DFT results

## CsCuZrTe3 (#63)
r2SCAN+rVV10 results
ρ: 5.82 g/cm³
cohesive energy per atom: 4.04 eV atom⁻¹
density of states at the Fermi level: 0.055 per eV per atom

## NiAs-type PtSn
DFT (PBEsol) results
electrical resistivity at 300 K: 7.7 micro-ohm cm

## CsK2BiF6 (#47)
an optimally tuned hybrid with spin-orbit coupling results
calculated energy gap: 7.45 eV

## MgI3(SCN) (Pmn21)
r2SCAN+rVV10 results
net spin moment: 0.00 μ_B/atom

## Li2CuVO4 (#121)
r2SCAN+rVV10 results
calculated energy gap: 1.12 eV

## BaPbBr2F2 (#99)
r2SCAN+rVV10 results
ρ: 6.43 g/cm³
energy relative to competing phases: 15 meV atom⁻¹
cohesive energy per atom: 4.34 eV atom⁻¹

## Zr2CBr2 (#164)
r2SCAN+rVV10 results
formation enthalpy: -1.46 eV atom⁻¹

## La5Ga3 (#140)
DFT (r2SCAN) results
formation enthalpy: -0.54 eV atom⁻¹

## Cs2Bi2ZnS5 (#62)
r2SCAN+rVV10 results
total (electronic + ionic) dielectric constant: 26.7

## Ga4GeS4 (I-4), wavelength: 1550
at 1550 nm, r2SCAN carried to HSE06's gap by Miller's rule results
maximum phase-matched d_eff at 1550 nm: 0.00 pm/V
NLO FOM d²/n³ (phase-matched, 1550 nm): 0.00 pm²/V²
orientationally averaged second-order non-linear coefficient d for a 1550 nm pump: 23.68 pm/V
d_max at 1550 nm for E(2ω) ∥ E(ω): 32.35 pm/V

## Ni3GeTe2 (#194)
r2SCAN+rVV10 results
average volume per atom: 18.1 Å³ per atom

## Cs2TeI6 (Fm-3m)
G0W0 with spin-orbit coupling results
calculated energy gap: 2.02 eV
lab value: optical gap 1.5 eV (powder, 300 K, UV-visible absorption onset)

## BaCu2Al2 (#139)
DFT (PBEsol) results
formation enthalpy: -0.15 eV atom⁻¹

## ordered HfGe0.5Si0.5Te (#115)
r2SCAN+rVV10 results
net spin moment: 0.00 μ_B/atom

## SrCuSi (P-6m2)
DFT (r2SCAN) results
ratio of the second-largest to the largest principal plasma energy: 1

## TlAsTe2 (#166)
DFT (r2SCAN) results
ρ: 7.16 g/cm³
energy relative to competing phases: 27 meV atom⁻¹

## Pb3Te2Br2 (#12)
hybrid DFT (HSE06) results
calculated smallest direct gap: 1.64 eV

## ScTaC2 (#123)
DFT (r2SCAN) results
formation enthalpy: -0.77 eV atom⁻¹

## ZnAs2 (#98)
r2SCAN, on the structure from r2SCAN+rVV10, of the electrons alone, at long wavelengths results
r2SCAN refractive index: 3.814
birefringence Δn (r2SCAN): 0.144

## K2Te3 (#62)
DD-RSH-CAM with spin-orbit coupling results
calculated energy gap: 1.43 eV

## LuCrSe3 (#161)
r2SCAN+rVV10 results
conduction-band density of states effective mass: 2.13 m₀
electron effective mass in the lightest direction: 0.82 m₀
electron effective mass in the heaviest direction: 0.95 m₀
vertical energy gap from the conduction band edge to the next band up: 0.64 eV
hole DOS mass: 0.30 m₀
lowest hole effective mass in any crystal direction: 0.37 m₀

## PbInI5 (P4/n)
hybrid DFT (HSE06) results
calculated smallest direct gap: 2.42 eV

## Mg2Sb (P-3m1)
hybrid DFT (HSE06) results
calculated smallest direct gap: 1.15 eV

## ThRu (#221)
DFT (r2SCAN) results
largest site-resolved magnetic moment: 0.44 μ_B
saturation magnetization: 0.00 T
Fermi-level spin polarization magnitude: 0.0 %
energy change from FM to the most stable non-FM ordering: -12.3 meV per magnetic atom

## Rb2CuVS4 (#70)
r2SCAN+rVV10 results
minimum optical vibrational frequency: 25 cm^-1
highest optical phonon frequency for q → 0 including the nonanalytic term: 498 cm^-1
frequency of Rb vibrating in phase with its periodic images: 78 cm^-1

## HgO (#63)
r2SCAN+rVV10 results
average volume per atom: 16.6 Å³ per atom
lab value: HgO (Imm2): volume 16.13 Å³/atom (diffraction)

## Ba2UO2Br2F4 (#139)
DFT (r2SCAN) results
average volume per atom: 21.5 Å³ per atom

## demicheleite-(Br) (BiSBr) (#62)
r2SCAN, averaged at 300 K results
direction-averaged hole mass: 1.50 m₀

## HgIn2Se2 (#187)
DD-r2SCANH with spin-orbit coupling results
Eg^dir − Eg (DD-r2SCANH): 0.00 eV

## Mg2PCl (#26)
DFT (r2SCAN) results
ρ: 1.95 g/cm³
cohesive energy per atom: 3.17 eV atom⁻¹

## CsBO(OH)2 (P4bm)
DFT (r2SCAN) results
average volume per atom: 13.5 Å³ per atom

## SrPb(CO3)2 (R3m)
DFT (PBEsol) results
net spin moment: 0.00 μ_B/atom